At the PBE level, InGa2Sb3 [Imm2] (remark: doubtful) shows a G_Hill of 24.01 GPa, an E_VRH of 60.47 GPa, a Poisson's ratio (Voigt–Reuss–Hill average) of 0.259, an empirical-model Hv of 3.625 GPa, a longitudinal acoustic velocity (polycrystalline average) of 3.717 km s⁻¹ and a shear sound speed (polycrystalline) of 2.119 km s⁻¹.

According to PBE, monoclinic CoPtGeSi [P2₁] has a separation of the closest pair of atoms of 2.362 angstrom.

At the PBEsol level, β-Sn₃N₄ shows a G_Hill of 31.37 GPa, an E_VRH of 86.27 GPa, a C11 of 142.8 GPa, a C12 of 108.9 GPa, a C13 of 71.43 GPa and a C33 of 257.8 GPa. Experimentally, Sn3N4 (γ, spinel, Fd-3m) has a shear modulus of 64 GPa (nanoindentation).

According to PBEsol, orthorhombic VO₂ [Pnma] has a net magnetization of 0.33 Bohr magnetons per atom.

According to optB88-vdW, the V_{N}× defect (site 2 of 4) in alpha-Ge₃N₄ (28-atom cell, N-rich) (remark: doubtful: it includes the strain energy of another functional's geometry) has a defect formation energy of 2.52 eV.

At the r2SCAN+D3(BJ) level, a two-dimensional structure of portlandite (CaH₂O₂) (1 layer) shows a theoretical electronic band gap of 4.46 eV.

According to PBEsol, a two-dimensional structure of AlGa₃Se₂S₂ (remark: doubtful: it includes the strain energy of another functional's geometry) has a mixing enthalpy ΔH_mix with respect to Al₂SeS and Ga₂SeS in the same 2D structure of 6.230 meV atom⁻¹.

According to PBE+D3(BJ), a two-dimensional structure of monoclinic Bi₃SbTe₆ [Cm] (1 layer) has a VBM depth below vacuum of 5.18 eV.

According to rev-vdW-DF2, a sheet of Sn4S3Se [Pm] (1 layer) has an E_form of -0.49 eV per atom.

At the PET-OMat-S (machine-learned potential) level, orthorhombic NiSi [Pnma] shows a volume per atom of 12.1 A^3/atom. Measurements on it find a volume of 12.10 Å³/atom (diffraction).

According to PBE+D3(BJ), Sn substituting for Bi in CuBiSCl2 [Cmcm] (25% Sn) has a unit cell dimension a of 3.991 angstrom, a b-axis lattice constant of 12.38 angstrom, a lattice constant c of 8.560 angstrom, an average bond length at the dopant site (8 nearest neighbors) of 2.986 angstrom and a volume change per atom of -0.503 %.

According to PBEsol, the (010) surface of NbWGe2Si2 [Cm] (6.6 Å film) has a theoretical electronic band gap of 0.00 eV.

At the SevenNet-0+D3(BJ) (machine-learned potential) level, a (010) slab of cotunnite-type CaF₂ (3.6 Å film) shows a γ_surf of 0.57 J m⁻². When CaF2 (Fm-3m) is measured, the surface energy is 0.45 J/m² (experimental).

According to PBE+D3(BJ), Si substituting for Ga (site 1 of 3) in InGa3S4 [P3m1] (1 in 12) (remark: doubtful) has a total magnetic moment per cell of 0.152 Bohr magnetons and a largest local magnetic moment (spin contribution) of 0.012 Bohr magnetons.

At the RPBE level, a (111) slab of bcc Fe [Im3̄m] (4.0 Å film) shows a vacuum work function of 3.77 eV. Experimentally, it has a work function of 4.81 eV (bcc, single crystal, (111) face, photoemission).

According to r2SCAN, a (110) slab of tetragonal CoNiAl₂ [P4/mmm] (4.0 Å film) has a theoretical electronic band gap of 0.00 eV.

At the LDA level, a (100) slab of monoclinic Li₃GaAl₂O₆ [C2/m] (8.7 Å film) (remark: doubtful: it includes the strain energy of another functional's geometry) shows a γ_surf of 2.46 J m⁻².

According to HSE06@PBE, monoclinic Li₂TaNbO₆ [C2] has a theoretical electronic band gap of 5.74 eV.

According to PET-OMat-S (machine-learned potential), CaGaAl2As [P3m1] has an E_form of -0.40 eV per atom.

According to MACE-MPA-0 (machine-learned potential), the Nᵢ× defect in wurtzite GaN [P6₃mc] (36-atom cell, N-rich) has a defect formation energy of 3.65 eV.

At the PBEsol level, the Nb_{Zr} defect in tetragonal ZrGeO₄ [I4̄m2] (1 in 5) (remark: doubtful: the moment doesn't fit the electron count, so bands are partly filled on this k-mesh) shows a theoretical maximum gap around the Fermi energy of 3.276 eV and a theoretical electronic gap between occupied and empty levels of 0.000 eV.

According to LDA, trigonal Ru₃Al₂Si [P3̄m1] (remark: doubtful: it includes the strain energy of another functional's geometry) has an E_form of -0.74 eV per atom.

According to PET-MAD-S 1.6 (machine-learned potential), a neutral H interstitial in MoTaS4 [P-6m2] (24-atom cell, from the pure elements) (remark: doubtful: it includes the strain energy of another functional's geometry) has a defect formation energy of 0.33 eV.

At the vdW-DF2 level, rhombohedral Pb₄SnSe₄Te [R3m] shows an electron effective mass of 0.13 m0.

According to LDA, hexagonal TiMoSe₂Te₂ [P6̄m2] has a near-Fermi-level density of states (DOS, window half-width ≈ 0.4 eV) of 0.508 states/eV per atom.

According to r2SCAN, B2 CoFe [Pm3̄m] has a net magnetization of 2.38 Bohr magnetons per atom. In experiments on it, the saturation moment per atom is 2.4 μB (nearly complete atomic order).

At the HSEsol level, a (100) slab of tetragonal ordered Ge₀.₅Si₀.₅O₂ [P4̄2₁m] (4.3 Å film) shows a theoretical smallest direct gap of 5.020 eV.

At the PBE level, the Csᵢ× defect in trigonal Cs₂AgCrCl₆ [P3̄m1] (30-atom cell) shows a maximum displacement of a host atom from its unrelaxed position of 0.984 angstrom.

According to PBE, the (11-20) surface of Li2SbNbO6 [R-3] (10.4 Å film) has an EA of 5.02 eV.

At the PET-OMAD-S (machine-learned potential) level, hexagonal MoB₂ [P6₃/mmc] shows a volume per atom of 9.3 A^3/atom. When MoB2 (P6/mmm) is measured, the volume is 8.27 Å³/atom (diffraction).

At the SevenNet-0 (machine-learned potential) level, orthorhombic CoCu₂S₄ [Imma] shows a volume per atom of 16.0 A^3/atom.

At the PET-OMAD-S (machine-learned potential) level, the (001) surface of karrooite (MgTi2O5) [Cmcm] (10.1 Å film) shows a γ_surf of 1.27 J m⁻².